C4H8ClF2NO2 (P21/c): calculated and measured properties

### Volume
| source | value | notes |
|---|---|---|
| expt. | 9.47 Å³/atom | 223 K, diffraction |
| r2SCAN+rVV10 | 8.96 Å³/atom | calculated |